PbSiGe in Cm, #8, cell parameters taken from SnSiGe
functional: PBE
calculated Eg: 0.00 eV

SnSe2, two-dimensional crystal
functional: PET-OMat-S (machine-learned potential)
lowest optical phonon frequency at Γ (imaginary shown as negative): 103.7 cm⁻¹

Co2SrP2 in I4/mmm, #139, uniaxial strain ∥ [001]: +0.8%
functional: CHGNet 0.3.0 (machine-learned potential)
energy difference ΔE with respect to the unstrained lattice: 0.154 meV atom⁻¹
axial stress under uniaxial loading (tensile positive): 0.336 GPa

Nb2Al2Pb3BaO12 in I4mm, #107
functional: r2SCAN
volume: 12.4 Å³/atom

HfTi2CN2 in I4/mmm, #139
functional: SevenNet-l3i5 (machine-learned potential)
formation energy per atom: -1.44 eV/atom

LaAlO3 in P3m1
functional: PBEsol
total (electronic + ionic) dielectric constant: 24.0
experiment: LaAlO3 (pseudocubic, R-3c): static permittivity = 24

SrGe2 in I4/mmm, #139
functional: PBE
density: 4.334 g cm⁻³
mean NN distance: 2.605 Å
lattice parameter a: 4.560 Å
lattice constant c: 8.580 Å
mean first-shell distance at the Ge site: 2.350 Å

Au3Cu2Ag3 in P-4m2
functional: revPBE+D3(BJ)
remark: doubtful: the k-mesh, or the interpolation on it, may be too coarse
DOS near EF (about ±0.2 eV): 0.323 states/eV per atom

VTaO5 in P4/nmm, #129
functional: PBEsol
density: 5.668 g cm⁻³
mean NN distance: 1.739 Å
lattice parameter a: 6.789 Å
lattice constant c: 3.965 Å
average V-site bond length (6 nearest neighbors): 2.250 Å

Fe3Co4Ni2Si3 in P-3m1
functional: RPBE
net spin moment: 1.16 μB/atom

ZrS in P4/nmm, #129
functional: PBE+SOC
DOS near EF (about ±0.2 eV): 0.622 states/eV per atom
mean Fermi velocity ⟨vF⟩: 5.360 10⁵ m/s

L12 Ni3Ge in Pm-3m, #221
functional: revTPSS
remark: doubtful
DOS near EF (about ±0.2 eV): 0.507 states/eV per atom

WS2 in P63/mmc, #194, uniaxial strain ∥ [1-100]: +3%
functional: GFN1-xTB (tight binding)
lowest optical phonon frequency at Γ (imaginary shown as negative): 21.70 cm⁻¹

ZrHfO4 in P-4m2, #115, (001) in-plane biaxial strain of +1.5%
functional: SevenNet-0+D3(BJ) (machine-learned potential)
volume: 11.5 Å³/atom

CuLi in R-3m, #166, cell parameters taken from LiAu
functional: PBE
mean NN distance: 2.747 Å
average Cu-site bond length (12 nearest neighbors): 2.848 Å

hexagonal Gd2O3
functional: PBEsol
volume: 13.9 Å³/atom
experiment: Gd2O3 (Ia-3): volume = 15.80 Å³/atom (293 K, diffraction)

Ge3Si3N8 in C2, #5, biaxially strained by +2.25% in the (010) plane, cell otherwise fixed
functional: MACE-MPA-0 (machine-learned potential)
energy difference ΔE with respect to the unstrained lattice: 15.15 meV atom⁻¹
half-trace of the in-plane stress tensor (compression negative): 9.505 GPa

In2RhMn in Fm-3m, #225, pressure: 3 GPa
functional: LDA (VWN)
net spin moment: 0.88 μB/atom

Ru3W in Pmmm, #47
functional: LDA
DOS near EF (about ±0.2 eV): 0.931 states/eV per atom
mean Fermi velocity ⟨vF⟩: 4.267 10⁵ m/s
VRH shear modulus G: 177.1 GPa
isotropic Young's modulus in the Voigt–Reuss–Hill (VRH) scheme: 456.8 GPa
Poisson's ratio (Voigt–Reuss–Hill average): 0.290
longitudinal wave velocity of the polycrystalline aggregate: 6.386 km s⁻¹

AlSc2N3 in P-3m1, #164
functional: SCAN
volume: 10.3 Å³/atom

TaAlSr2O6 in P4/mmm, #123, cell parameters taken from Sr2ScTaO6
functional: r2SCAN+rVV10
remark: doubtful
hole effective mass (harmonic mean over directions): 1.324 mₑ

zincospiroffite (Zn2Te3O8)
functional: PBE
calculated lowest direct bandgap: 3.248 eV

WNbMo2 in Fm-3m
functional: r2SCAN
volume: 16.2 Å³/atom

AlGaW6 in Pm-3, #200, uniaxial strain ∥ [110]: -2.4%
functional: PET-MAD-S 1.6 (machine-learned potential)
energy difference ΔE with respect to the unstrained lattice: 8.224 meV atom⁻¹
axial stress under uniaxial loading (tensile positive): -7.275 GPa

Ru2Cl5Br in Amm2, #38, biaxially strained by +3% in the (001) plane, cell otherwise fixed
functional: PBE+D3(BJ)
DOS near EF (about ±0.2 eV): 0.821 states/eV per atom
half-trace of the in-plane stress tensor (compression negative): 1.865 GPa

hexagonal WO3 in P6/mmm, #191
functional: PBE
bulk modulus: 177 GPa
experiment: WO3 (P21/c): bulk modulus = 27 GPa

orthorhombic CaCl2 in Pnnm, +2.4% biaxial strain in the (010) plane
functional: PBE
calculated lowest direct bandgap: 5.401 eV
experiment: unstrained CaCl2 (Pnnm): band gap = 10.5 eV (single crystal, XPS and quantum yield)

Ge3Sn in Fm-3m, #225
functional: PBEsol
lattice parameter a: 6.867 Å
density: 6.904 g cm⁻³
mean NN distance: 2.974 Å

AlGa3N4 in P3m1, #156
functional: PBE
VRH shear modulus G: 108.3 GPa
isotropic Young's modulus in the Voigt–Reuss–Hill (VRH) scheme: 269.8 GPa
elastic stiffness constant C11: 335.9 GPa
elastic stiffness constant C12: 115.5 GPa
elastic stiffness constant C13: 82.28 GPa

Rh4PdNiS8 in F-43m, #216, (001) in-plane biaxial strain of +2.4%
functional: PBE
calculated Eg: 0.00 eV

Al4PAs3 in Pmm2, #25, (001) in-plane biaxial strain of +3%
functional: PBE
volume: 23.5 Å³/atom

PdS2, two-dimensional crystal
functional: r2SCAN
E_vac − E_CBM: 4.35 eV